Calculated properties

BaHfS3 (Pnma), temperature: 300 / Boltzmann equation in r2SCAN+rVV10 / average κ_L at 300 K (BTE, r2SCAN): 1.88 W m⁻¹ K⁻¹ / smallest eigenvalue of the κ_L tensor at 300 K (r2SCAN-BTE): 1.73 W m⁻¹ K⁻¹ / ratio of largest to smallest principal lattice thermal conductivity at 300 K from the phonon Boltzmann equation at the r²SCAN level: 1.15 / r2SCAN BTE mode-averaged phonon linewidth normalized by frequency at 300 K: 3.65 % / off-diagonal share of the lattice thermal conductivity at 300 K from r2SCAN Boltzmann transport: 17.12 %
SrBaSi (F-43m), temperature: 300 / Boltzmann equation in r2SCAN+rVV10 / average κ_L at 300 K (BTE, r2SCAN): 4.01 W m⁻¹ K⁻¹ / smallest eigenvalue of the κ_L tensor at 300 K (r2SCAN-BTE): 4.01 W m⁻¹ K⁻¹ / ratio of largest to smallest principal lattice thermal conductivity at 300 K from the phonon Boltzmann equation at the r²SCAN level: 1.00 / mean relative phonon linewidth at 300 K (dispersion-corrected r2SCAN): 2.8 % / off-diagonal share of the lattice thermal conductivity at 300 K from r2SCAN Boltzmann transport: 2.77 %
Ag3B5O9 (P212121), temperature: 300 / Boltzmann equation in r2SCAN / average κ_L at 300 K (BTE, r2SCAN): 1.10 W m⁻¹ K⁻¹ / smallest eigenvalue of the κ_L tensor at 300 K (r2SCAN-BTE): 0.78 W m⁻¹ K⁻¹ / ratio of largest to smallest principal lattice thermal conductivity at 300 K from the phonon Boltzmann equation at the r²SCAN level: 1.77 / mean fractional phonon linewidth ⟨Γ/ω⟩ at T = 300 K from r²SCAN: 4.1 % / r2SCAN coherence fraction κ_C/(κ_P + κ_C) at 300 K: 62 %
TaAlO4 (I41md), temperature: 300 / Boltzmann equation in r2SCAN / average κ_L at 300 K (BTE, r2SCAN): 10.86 W m⁻¹ K⁻¹ / lattice thermal conductivity along the least conductive direction at 300 K (r2SCAN): 10.5 W m⁻¹ K⁻¹ / ratio of largest to smallest principal lattice thermal conductivity at 300 K from the phonon Boltzmann equation at the r²SCAN level: 1.05 / r2SCAN BTE mode-averaged phonon linewidth normalized by frequency at 300 K: 1.90 % / off-diagonal share of the lattice thermal conductivity at 300 K from r2SCAN Boltzmann transport: 4.26 % [measured: TaAlO4 (C2/m): thermal conductivity 3.9 W/(m K) (polycrystal, 94.5% dense, 298 K, laser flash with DSC heat capacity)]
NdRhTe (F-43m), temperature: 300 / Boltzmann equation in r2SCAN+rVV10 / average κ_L at 300 K (BTE, r2SCAN): 3.80 W m⁻¹ K⁻¹ / smallest eigenvalue of the κ_L tensor at 300 K (r2SCAN-BTE): 3.80 W m⁻¹ K⁻¹ / ratio of largest to smallest principal lattice thermal conductivity at 300 K from the phonon Boltzmann equation at the r²SCAN level: 1.00 / mean relative phonon linewidth at 300 K (dispersion-corrected r2SCAN): 1.4 % / off-diagonal share of the lattice thermal conductivity at 300 K from r2SCAN Boltzmann transport: 2.14 %
HgLi2GeTe4 (I-42m), temperature: 300 / Boltzmann equation in r2SCAN / average κ_L at 300 K (BTE, r2SCAN): 1.46 W m⁻¹ K⁻¹ / smallest eigenvalue of the κ_L tensor at 300 K (r2SCAN-BTE): 1.08 W m⁻¹ K⁻¹ / ratio of largest to smallest principal lattice thermal conductivity at 300 K from the phonon Boltzmann equation at the r²SCAN level: 1.52 / r2SCAN BTE mode-averaged phonon linewidth normalized by frequency at 300 K: 3.33 % / off-diagonal share of the lattice thermal conductivity at 300 K from r2SCAN Boltzmann transport: 4.17 %
AlAuSi2As4 (I-4), temperature: 300 / Boltzmann equation in r2SCAN / average κ_L at 300 K (BTE, r2SCAN): 5.47 W m⁻¹ K⁻¹ / smallest eigenvalue of the κ_L tensor at 300 K (r2SCAN-BTE): 4.61 W m⁻¹ K⁻¹ / ratio of largest to smallest principal lattice thermal conductivity at 300 K from the phonon Boltzmann equation at the r²SCAN level: 1.28 / r2SCAN BTE mode-averaged phonon linewidth normalized by frequency at 300 K: 1.10 % / off-diagonal share of the lattice thermal conductivity at 300 K from r2SCAN Boltzmann transport: 1.47 %
GaAgGe2P4 (I-4), temperature: 300, grain: 50 / Boltzmann equation in r2SCAN / average κ_L at 300 K (BTE, r2SCAN): 18.81 W m⁻¹ K⁻¹ / smallest eigenvalue of the κ_L tensor at 300 K (r2SCAN-BTE): 16.97 W m⁻¹ K⁻¹ / ratio of largest to smallest principal lattice thermal conductivity at 300 K from the phonon Boltzmann equation at the r²SCAN level: 1.16 / r2SCAN BTE mode-averaged phonon linewidth normalized by frequency at 300 K: 0.54 % / off-diagonal share of the lattice thermal conductivity at 300 K from r2SCAN Boltzmann transport: 0.40 % / mean phonon thermal conductivity κ_ph at 300 K and 50 nm grain size calculated with the r2SCAN functional: 5 W m⁻¹ K⁻¹
AlYBa2O5 (P21/c), temperature: 300 / Boltzmann equation in r2SCAN / average κ_L at 300 K (BTE, r2SCAN): 1.90 W m⁻¹ K⁻¹ / smallest eigenvalue of the κ_L tensor at 300 K (r2SCAN-BTE): 1.66 W m⁻¹ K⁻¹ / ratio of largest to smallest principal lattice thermal conductivity at 300 K from the phonon Boltzmann equation at the r²SCAN level: 1.27 / mean fractional phonon linewidth ⟨Γ/ω⟩ at T = 300 K from r²SCAN: 3.5 % / r2SCAN coherence fraction κ_C/(κ_P + κ_C) at 300 K: 24 %
GaZnON (R3m), temperature: 300, grain: 20 / Boltzmann equation in r2SCAN / average κ_L at 300 K (BTE, r2SCAN): 59.08 W m⁻¹ K⁻¹ / smallest eigenvalue of the κ_L tensor at 300 K (r2SCAN-BTE): 55.67 W m⁻¹ K⁻¹ / ratio of largest to smallest principal lattice thermal conductivity at 300 K from the phonon Boltzmann equation at the r²SCAN level: 1.09 / r2SCAN BTE mode-averaged phonon linewidth normalized by frequency at 300 K: 0.77 % / off-diagonal share of the lattice thermal conductivity at 300 K from r2SCAN Boltzmann transport: 0.38 % / mean phonon thermal conductivity κ_ph at 300 K and 20 nm grain size calculated with the r2SCAN functional: 11.2 W m⁻¹ K⁻¹
HgBa2S3 (Pnma), temperature: 300 / Boltzmann equation in r2SCAN / average κ_L at 300 K (BTE, r2SCAN): 1.14 W m⁻¹ K⁻¹ / smallest eigenvalue of the κ_L tensor at 300 K (r2SCAN-BTE): 0.88 W m⁻¹ K⁻¹ / ratio of largest to smallest principal lattice thermal conductivity at 300 K from the phonon Boltzmann equation at the r²SCAN level: 1.71 / mean fractional phonon linewidth ⟨Γ/ω⟩ at T = 300 K from r²SCAN: 4.3 % / r2SCAN coherence fraction κ_C/(κ_P + κ_C) at 300 K: 13 %
ordered ZnSe0.25S0.75 (I-42m), temperature: 300 / Boltzmann equation in r2SCAN / average κ_L at 300 K (BTE, r2SCAN): 22.68 W m⁻¹ K⁻¹ / lattice thermal conductivity along the least conductive direction at 300 K (r2SCAN): 22.2 W m⁻¹ K⁻¹ / ratio of largest to smallest principal lattice thermal conductivity at 300 K from the phonon Boltzmann equation at the r²SCAN level: 1.07 / r2SCAN BTE mode-averaged phonon linewidth normalized by frequency at 300 K: 1.50 % / off-diagonal share of the lattice thermal conductivity at 300 K from r2SCAN Boltzmann transport: 1.00 %